Computed values

HfTa$_2$C$_3$(110) slab (I4/mmm), film 9.0 angstroms in thickness; GGA-PBE; density of states within about 0.2 eV of the Fermi energy: 0.217 states/eV per atom
LiCuO$_2$(100) slab (C2/m), film 5.0 angstroms in thickness; GGA-PBEsol; electron affinity: 5.68 eV
Hg$_5$Se$_2$Te$_3$ (R3m); Stillinger-Weber (force field) (remark: without LO-TO splitting); highest optical phonon frequency at Γ: 205 cm⁻¹
Mg (Im$\bar{3}$m); PW91; density of states within about 0.4 eV of the Fermi energy: 0.452 states/eV per atom
TiGeO$_4$(001) slab (I4$_1$/a), film 7.7 angstroms in thickness; HSE; calculated bandgap: 4.52 eV
MgSe, film with its surfaces parallel to the (11$\bar{2}$0) planes, thickness ~8 Å, Te replacing the outermost Se atoms; r²SCAN; electron affinity: 3.03 eV
TlGaSeTe (R3m); PBE+D3(BJ); average volume per atom: 29.7 Å^3/atom
GeSb$_2$SeTe$_3$ (R3m), nanosheet, 1-layer-thick film; r2SCAN+rVV10 (remark: doubtful); IP: 4.67 eV
Ga$_3$AlAs$_4$ (P3m1), neutral Al on the Ga site (AlGa) (site 2 of 3), 32-atom supercell; GGA-PBE; average outward relaxation of the first-neighbor shell around the defect: -0.007 Å; maximum host-atom displacement: 0.009 Å
VSnSe$_2$S$_2$, nanosheet; LDA (remark: doubtful: it includes the strain energy of another functional's geometry); mixing energy relative to isostructural VSnSe$_4$ and VSnS$_4$ sheets: -4.668 meV per atom
PbSiCTe, neutral Te on the Pb site (TePb) in a sheet, 36-atom supercell; SCAN (remark: doubtful); work function φ: 3.38 eV
MnFeCo (I4mm); GGA-PBE; magnetic moment per atom: 2.09 Bohr magnetons per atom
BiSb$_3$S$_2$Te$_4$ (Cm), neutral Te-site vacancy (VTe) (site 4 of 4), 30-atom supercell; r2SCAN+D4; calculated gap between the highest occupied and lowest unoccupied levels: 0.160 eV
rock-salt TaC (Fm-3m), (110) surface, 12.6 Å film; GGA-PBEsol; work function φ: 4.14 eV [expt.: TaC (Fm-3m): work function 3.7 eV (vacuum work function)]
Ga2TeSe (R3m), neutral Ga vacancy (next to 1 Ga and 3 Te), 28-atom cell; PBE+D3(BJ); calculated largest gap near E$_F$: 0.453 eV; calculated gap between the highest occupied and lowest unoccupied levels: 0.000 eV [expt.: GaTe0.5Se0.5 (alloy, monoclinic, C2/m): band gap 1.8 eV (nanostructure, photoluminescence)]
WMoSi$_2$C$_4$ (P3m1), neutral Si-site vacancy (VSi) (site 2 of 2), pure-element reservoirs, 32-atom supercell; LDA (remark: doubtful: it includes the strain energy of another functional's geometry); energy of formation: 6.67 eV
PbZnSSe (P63mc), (10-10) surface, 6.8 Å film; r²SCAN; electron affinity: 3.29 eV
B1 InN(110) slab, film 6.6 angstroms in thickness; PET-OMat-S (machine-learned potential); surface energy: 1.32 J/m^2
ZrC (P6$_3$/mmc); GGA-PBEsol; elastic tensor component C$_{44}$: 178.3 GPa
MnAs (Pnma); GGA-PBEsol; unit-cell edge length a: 5.409 Å; b: 3.374 Å; cell parameter along the c axis: 5.970 Å; volumetric mass density: 7.915 g cm⁻³; ⟨d$_{NN}$⟩: 2.335 Å; minimum distance between any two atoms: 2.335 Å [expt.: MnAs (P63/mmc): density 6.3 g/cm³]
Ni3Sn (P63/mmc), (0001) surface, 6.3 Å film; GGA-PBEsol (remark: doubtful); density of states within about 0.2 eV of the Fermi energy: 1.046 states/eV per atom
K2NaLiTa4O12 (Amm2); GGA-PBEsol; Na–neighbour distance averaged over the 4 closest atoms: 2.607 Å
wurtzite ZnS(10$\bar{1}$0) slab, film 6.6 angstroms in thickness; PBE0@PBE; electron affinity: 2.84 eV [expt.: ZnS (phase not stated): electron affinity 3.82 eV (300 K)]
cubic SrCl$_2$; PET-OMAD-S (machine-learned potential); average volume per atom: 27.5 Å^3/atom [expt.: volume 28.30 Å³/atom (diffraction)]
Zn$_2$SiGeAs$_4$ (I$\bar{4}$); r²SCAN; polycrystalline transverse sound velocity: 3.033 km s⁻¹; Debye temperature Θ$_D$ from the average sound velocity: 357.3 K
YIn$_2$GaN$_4$ (Cm), neutral Ga-site vacancy (VGa), 32-atom supercell; GGA-PBE; total spin moment per cell: 3 μB; max. atomic spin moment m$_s$: 0.535 μB
InGaNAs(11$\bar{2}$0) slab (P3m1), film 5.6 angstroms in thickness; GGA-PBEsol; electron affinity: 4.70 eV
NbWS$_4$ (Pmmn), nanosheet, 2-layer-thick film; GGA-PBE; calculated bandgap: 0.00 eV
PbGeCSi(11$\bar{2}$0) slab (R3m), film 5.7 angstroms in thickness; LDA; density of states within about 0.2 eV of the Fermi energy: 0.530 states/eV per atom
Cu2Al3 (R-3m), (10-11) surface, 4.9 Å film; GGA-PBE; work function φ: 4.23 eV
RuRhAl$_2$ (P4/mmm); LDA (remark: doubtful: the average over energy may be far from the value at the Fermi level itself, and can even change the other way); density of states within about 0.4 eV of the Fermi energy: 0.497 states/eV per atom
Ta3WN4 (P-6m2), Mo substituting for Ta (site 2 of 2), 1 in 12; r²SCAN; ΔE$_{sub}$: 1.76 eV